First-principles data

With GGA-PBEsol, we obtain for tetragonal AlCu (P4/mmm, tetragonal) (under biaxial strain of +2.25% in the (001) plane, other dimensions fixed) a density of states N(E) averaged over approximately EF ± 0.2 eV of 0.325 states/eV per atom, a mean Fermi velocity ⟨vF⟩ of 9.318 10⁵ m/s and an average in-plane stress (tensile positive) of 5.618 GPa.
Calculations on trigonal SnMoSeTe₃ (P3m1, trigonal) with r²SCAN+rVV10 yield a density of states N(E) averaged over approximately EF ± 0.2 eV of 0.350 states/eV per atom.
With r²SCAN, we obtain for face-centered cubic aluminum (under 1.5 GPa pressure) a density of states N(E) averaged over approximately EF ± 0.2 eV of 0.342 states/eV per atom, a mean Fermi velocity ⟨vF⟩ of 15.42 10⁵ m/s and a Tm of 1178 K. Experimentally, Al (Fm-3m) at ambient pressure has a melting point of 660 °C, or 933 K (99% purity).
With GGA-PBEsol, we obtain for LaIn3 (Pm-3m) a density of states N(E) averaged over approximately EF ± 0.2 eV of 0.525 states/eV per atom, an isotropically averaged Drude plasma energy of 5.819 eV and a product of resistivity and electron mean free path, averaged over directions of 11.97 10⁻¹⁶ Ω m².
Calculations on TaMoSTe3 (P3m1) with rev-vdW-DF2 yield a density of states N(E) averaged over approximately EF ± 0.2 eV of 0.618 states/eV per atom.
Calculations on rhombohedral Ta₂NbMoC₄ (R3m, rhombohedral) (using the Hf₂NbMoC₄ cell parameters) with optB88-vdW yield a density of states N(E) averaged over approximately EF ± 0.2 eV of 0.395 states/eV per atom.
With LAK, we obtain for trigonal Sn₄C₃Ge (P3m1, trigonal) a density of states N(E) averaged over approximately EF ± 0.2 eV of 0.209 states/eV per atom.
With PW91, we obtain for hexagonal SnSi₂ (P6/mmm, hexagonal) a density of states N(E) averaged over approximately EF ± 0.2 eV of 0.593 states/eV per atom, a mean Fermi velocity ⟨vF⟩ of 9.995 10⁵ m/s and a total energy with respect to the P3̄m1 structure of 247.4 meV atom⁻¹.
With GGA-PBE, we obtain for monoclinic W₂MoGeSi₅ (Cm, monoclinic) (+1.5% (001) biaxial strain) (remark: doubtful) a density of states N(E) averaged over approximately EF ± 0.2 eV of 0.112 states/eV per atom.
Calculations on PtGe (P-3m1) (on the lattice of SnGe) with DFT-LDA yield a density of states N(E) averaged over approximately EF ± 0.2 eV of 0.506 states/eV per atom.
With optB88-vdW, we obtain for trigonal RuCoNiSi₆ (P3m1, trigonal) (-1.5% (0001) biaxial strain) a density of states N(E) averaged over approximately EF ± 0.2 eV of 0.376 states/eV per atom.
Calculations on HfTa (P4/mmm) (on the lattice of NbTa) with SCAN yield a density of states N(E) averaged over approximately EF ± 0.2 eV of 1.274 states/eV per atom.
With AM05, we obtain for hexagonal CaPt₅ (P6/mmm, hexagonal) a density of states N(E) averaged over approximately EF ± 0.2 eV of 0.579 states/eV per atom.
Calculations on rhombohedral ZrTiNb₂N₄ (R3m, rhombohedral) (+2% (0001) biaxial strain) with GGA-PBEsol yield a density of states N(E) averaged over approximately EF ± 0.2 eV of 0.404 states/eV per atom and an average in-plane stress (tensile positive) of 9.072 GPa.
Calculations on tetragonal MoTiTe₄ (P4/mmm, tetragonal) (under biaxial strain of +1.5% in the (001) plane, other dimensions fixed) with GGA-PBEsol yield a density of states N(E) averaged over approximately EF ± 0.2 eV of 1.090 states/eV per atom, a near-EF spin polarization of 9.69 %, a highest spin magnetic moment among all atomic sites of 1.381 μB, a strain energy per atom of 4.594 meV atom⁻¹ and an average in-plane stress (tensile positive) of 2.252 GPa.
With GGA-PBEsol, we obtain for monoclinic Pt₃NiSi₄ (Pm, monoclinic) (-1% (001) biaxial strain) a density of states N(E) averaged over approximately EF ± 0.2 eV of 0.278 states/eV per atom, a strain energy per atom of 2.652 meV atom⁻¹ and an average in-plane stress (tensile positive) of -3.000 GPa.
Calculations on rhombohedral Ti₄C₃N (R3̄m, rhombohedral) (+0.75% (0001) biaxial strain) with rSCAN yield a density of states N(E) averaged over approximately EF ± 0.2 eV of 0.192 states/eV per atom.
Calculations on a two-dimensional structure of TiSnS₂Se₂ with GGA-PBEsol yield a density of states N(E) averaged over approximately EF ± 0.2 eV of 0.158 states/eV per atom.
With GGA-PBEsol, we obtain for T-La2CuO4 (I4/mmm) (-1% uniaxial strain along [001]) a density of states N(E) averaged over approximately EF ± 0.2 eV of 0.178 states/eV per atom, a strain energy per atom of 0.959 meV atom⁻¹ and a σ_uniaxial (tensile > 0) of -2.037 GPa.
With WC, we obtain for orthorhombic TiCoCu₂ (Pmmm, orthorhombic) (uniaxial strain ∥ [100]: +1.5%) a density of states N(E) averaged over approximately EF ± 0.2 eV of 0.665 states/eV per atom, a mean Fermi velocity ⟨vF⟩ of 2.994 10⁵ m/s, a near-EF spin polarization of -21.70 % and a highest spin magnetic moment among all atomic sites of 0.550 μB.
Calculations on MoReP2Cl2 (P-6m2) (at 4 GPa) with DFT-LDA yield a density of states N(E) averaged over approximately EF ± 0.2 eV of 0.781 states/eV per atom.
With DFT-LDA, we obtain for a two-dimensional structure of HfGe₃Se₆S₂ a density of states N(E) averaged over approximately EF ± 0.2 eV of 0.289 states/eV per atom.
Calculations on fluorite-type NbH2 (Fm-3m) with GGA-PBE yield a density of states N(E) averaged over approximately EF ± 0.2 eV of 0.336 states/eV per atom, a mean Fermi velocity ⟨vF⟩ of 5.366 10⁵ m/s, a G_Hill of 82.16 GPa, a Young's modulus (Voigt–Reuss–Hill average) of 214.1 GPa, an elastic stiffness c11 of 276.6 GPa and an elastic stiffness c12 of 133.0 GPa.
With r²SCAN, we obtain for monoclinic NbWAs₂P₂ (Cm, monoclinic) a density of states N(E) averaged over approximately EF ± 0.2 eV of 0.439 states/eV per atom.
With GGA-PBE, we obtain for rhombohedral Co₃NiSi₄ (R3, rhombohedral) (under biaxial strain of +3% in the (0001) plane, other dimensions fixed) a density of states N(E) averaged over approximately EF ± 0.2 eV of 0.417 states/eV per atom and an average in-plane stress (tensile positive) of 12.59 GPa.
Calculations on hexagonal Pd₄GeGa (P6̄m2, hexagonal) (using the Pd₄GeSi cell parameters) with vdW-DF-C09 yield a density of states N(E) averaged over approximately EF ± 0.2 eV of 0.432 states/eV per atom.
With PBE+D3(BJ), we obtain for hexagonal ScVSe₂Te₂ (P6̄m2, hexagonal) a density of states N(E) averaged over approximately EF ± 0.2 eV of 0.635 states/eV per atom, a near-EF spin polarization of -6.77 % and a highest spin magnetic moment among all atomic sites of 1.037 μB.
With GGA-PBEsol, we obtain for CuMnO2 (C2/m) (+1.8% shear strain between [001] and [010]) (remark: not the ground state) a density of states N(E) averaged over approximately EF ± 0.2 eV of 0.110 states/eV per atom, a near-EF spin polarization of 37.44 %, a highest spin magnetic moment among all atomic sites of 3.630 μB, a strain energy per atom of 0.350 meV atom⁻¹ and a shear stress σs of 0.526 GPa. In experiments on unstrained CuMnO2 (C2/m), the ordered moment is 3.03 μB (for Mn, 4 K, neutron powder diffraction).
With GGA-PBEsol, we obtain for tetragonal Ta₂VC₃ (I4/mmm, tetragonal) (under biaxial strain of +1.5% in the (001) plane, other dimensions fixed) a density of states N(E) averaged over approximately EF ± 0.2 eV of 0.435 states/eV per atom, a strain energy per atom of 12.30 meV atom⁻¹ and an average in-plane stress (tensile positive) of 12.12 GPa.
Calculations on gamma-TiCu (P4/nmm, tetragonal) (uniaxial strain ∥ [100]: -1.6%) with GGA-PBE yield a density of states N(E) averaged over approximately EF ± 0.2 eV of 0.623 states/eV per atom, a mean Fermi velocity ⟨vF⟩ of 3.820 10⁵ m/s, a strain energy per atom of 1.455 meV atom⁻¹ and a σ_uniaxial (tensile > 0) of -1.660 GPa.
With GGA-PBEsol, we obtain for tetragonal RuNiCu₃ (I4mm, tetragonal) a density of states N(E) averaged over approximately EF ± 0.2 eV of 1.000 states/eV per atom.
With r²SCAN, we obtain for PbSiCSn (P3m1) (remark: doubtful: the average over energy may be far from the value at the Fermi level itself, and can even change the other way) a density of states N(E) averaged over approximately EF ± 0.2 eV of 0.269 states/eV per atom.